Simulation summary

Pb3Cd4S5Se2 (P1) by LDA => calculated largest energy gap near the Fermi level 0.658 eV, calculated occupied-unoccupied gap 0.658 eV
Cu2CdSiSe4 (Pmn21), O substituting for Se (site 2 of 3), 1 in 16 by GAM => calculated largest energy gap near the Fermi level 0.679 eV, calculated occupied-unoccupied gap 0.679 eV
LaNbO4 (P2/c), neutral La vacancy, 24-atom cell by r2SCAN => calculated largest energy gap near the Fermi level 2.150 eV, calculated occupied-unoccupied gap 0.878 eV; vs measured: undoped LaNbO4 (monoclinic fergusonite, C2/c): band gap = 4.35 eV (powder, UV-vis diffuse reflectance)
In7AlSb8 (Amm2), neutral In vacancy (site 2 of 4), 32-atom cell by HSE06 => calculated largest energy gap near the Fermi level 0.369 eV, calculated occupied-unoccupied gap 0.000 eV